We ran DFT (LDA) on ScAg2 in I4/mmm (remark: doubtful: it includes the strain energy of another functional's geometry) and found that its formation energy per atom is -0.32 eV per atom. We ran DFT-HSE06 on ordered Zn0.5Cd0.5Te in P-4m2 (remark: doubtful: it includes the strain energy of another functional's geometry) and found that its ΔE_mix vs. F-43m ZnTe and F-43m CdTe is 9.163 meV per atom. We ran DFT-PBEsol on P substituting for O in MgO in Fm-3m (1 in 16) and found that its ΔE_sub is 9.64 eV. When Se substituting for I in BaScO2I in C2/c (1 in 6) is calculated with DFT-r2SCAN, the M_tot per cell is 1 Bohr magnetons and the largest local spin magnetic moment μ_spin is 0.714 Bohr magnetons. When hafnium substituting for titanium in B1 TiC (1 in every 16 substituted) is calculated with DFT-r2SCAN, the average DOS within approximately ±0.4 eV of the Fermi level is 0.134 states/eV per atom. When CdHgMgZnSe4 in Aem2 is calculated with DFT-PBE, the effective mass of electrons is 0.07 mₑ. We ran DFT-PBE on a (001) slab of galena (PbS) in Fm-3m (6.0 Å thick film) and found that its computed energy band gap is 1.66 eV. In experiments on bulk PbS (Fm-3m), the band gap is 0.41 eV (direct). We ran DFT-PBEsol on a neutral germanium-site vacancy in ordered Ge0.5Si0.5O2 in P2_1/c (cell size N_atoms = 36) and found that its avg. 1NN radial relaxation around the defect (+ outward, − inward) is 0.088 Å and its greatest distance moved by any host atom is 0.181 Å. We ran rSCAN on HfSn3O8 in P2/m and found that its computed energy band gap is 2.29 eV. When cadmium substituting for silver (site 3 of 3) in Ag3Sb in Pmm2 (8.33% Cd substitution) is calculated with DFT-PBE, the average DOS within approximately ±0.4 eV of the Fermi level is 0.321 states/eV per atom. When BaSrMn2O6 in P6_3/mmc is calculated with DFT-PBE (remark: not the ground state), the magnetic moment per atom is 0.60 μB/atom. We ran RPBE on the (001) surface of Na2S in Pnma (16.6 Å film) and found that its ionization potential is 3.83 eV. We ran MACE-MPA-0 (machine-learned potential) on a neutral carbon-site vacancy in CdZnC4N4S4 in I-4 (relative to the pure elements, supercell of 28 atoms) (remark: doubtful: it relaxed to a cell whose proportions differ from the given one's by over 8%) and found that its formation energy E_f is 1.63 eV. We ran DFT-PBEsol on nitrogen substituting for oxygen (4-fold site) in Sr2GaTaO6 in I4/m (1 in every 18 substituted) and found that its M_tot per cell is 1 Bohr magnetons and its largest local spin magnetic moment μ_spin is 0.507 Bohr magnetons. We ran PBE+D3 on the (10-10) surface of wurtzite AlP in P63mc (16.7 Å film) and found that its ionization potential is 5.69 eV. When a ZnSiN2(11-20) slab in R3m (7.6 Å thick film) is calculated with vdW-DF-cx (remark: doubtful: it includes the strain energy of another functional's geometry), the γ_surf is 1.59 J/m2. When Co3Ag3Sn2 in Pmm2 is calculated with DFT-PBE, the magnetic moment per atom is 0.51 μB/atom. When ordered Sc0.5In0.5N in R-3m is calculated with DFT-r2SCAN, the effective mass of electrons is 0.46 mₑ. When cadmium substituting for lithium (site 5 of 6) in KNaLi6Pb2O8 in P1 (1 in every 12 substituted) is calculated with DFT-r2SCAN, the cell parameter a is 5.929 Å, the lattice parameter b is 6.087 Å, the cell parameter along the c axis is 6.837 Å, the mean dopant-site bond length (CN = 4) is 2.169 Å and the relative variation of the volume per atom is 3.887 %. When a Pb5S3SeTe(11-20) slab in R3m (8.6 Å thick film) is calculated with PW91, the conduction band minimum below the vacuum level is 3.38 eV. We ran DFT (LDA) on an atomically thin sheet of InSbSeTe2 in R3m (number of layers: 1) and found that its hole effective mass m_h* harmonically averaged over directions is 0.238 mₑ. When an ordered Hf0.5Zr0.5O2(010) slab in Pc (10.1 Å thick film) is calculated with DFT (LDA), the γ_surf is 2.23 J/m2. When a neutral palladium-site vacancy in CsKPdBr4 in Pmmm (cell size N_atoms = 28) is calculated with DFT-PBE, the M_tot per cell is 2 Bohr magnetons and the largest local spin magnetic moment μ_spin is 0.391 Bohr magnetons. When an atomically thin sheet of α-SnSe (N = 3 layers) is calculated with MS2, the ionization potential is 4.46 eV. Measurements on SnSe (orthorhombic (GeS-type, Pnma)) find an ionisation energy of 4.92 eV ((100) face, XPS secondary cut-off). We ran DFT-PBE on a neutral gallium-site vacancy in spinel CoGa2O4 (cell size N_atoms = 28) and found that its computed maximum gap around the Fermi energy is 0.246 eV and its computed gap between the highest occupied and lowest unoccupied levels is 0.000 eV. Experiment gives CoGa2O4 (Fd-3m) an optical gap of 3.55 eV (single crystal, melt-grown bulk, ellipsometry). When an ordered Hg0.5Zn0.5Te(11-20) slab in R3m (11.3 Å thick film) is calculated with DFT-PBE, the conduction band minimum below the vacuum level is 4.26 eV. We ran PET-OMat-S (machine-learned potential) on a HfTiGe2Si2(110) slab in F222 (4.3 Å thick film) and found that its γ_surf is 1.59 J/m2. When a sheet of Ga3SeS2 in C2/m (1 layer) is calculated with r2SCAN+rVV10, the computed energy band gap is 2.74 eV. When CoWP in Pnma is calculated with DFT-PBE, the average DOS within approximately ±0.4 eV of the Fermi level is 0.629 states/eV per atom. When ordered CaSn0.5Ge0.5 in Amm2 is calculated with SevenNet-0 (machine-learned potential), the bulk elastic modulus is 40 GPa. When an atomically thin sheet of β-GaSe (number of layers: 1) is calculated with HSE06@PBE, the conduction band minimum below the vacuum level is 3.48 eV. As measured, GaSe (phase not stated) has an electron affinity of 3.35 eV. When TlI in Cmcm is calculated with rev-vdW-DF2, the average volume per atom is 39.1 Å^3/atom. In the lab, it shows a volume of 38.86 Å³/atom (diffraction).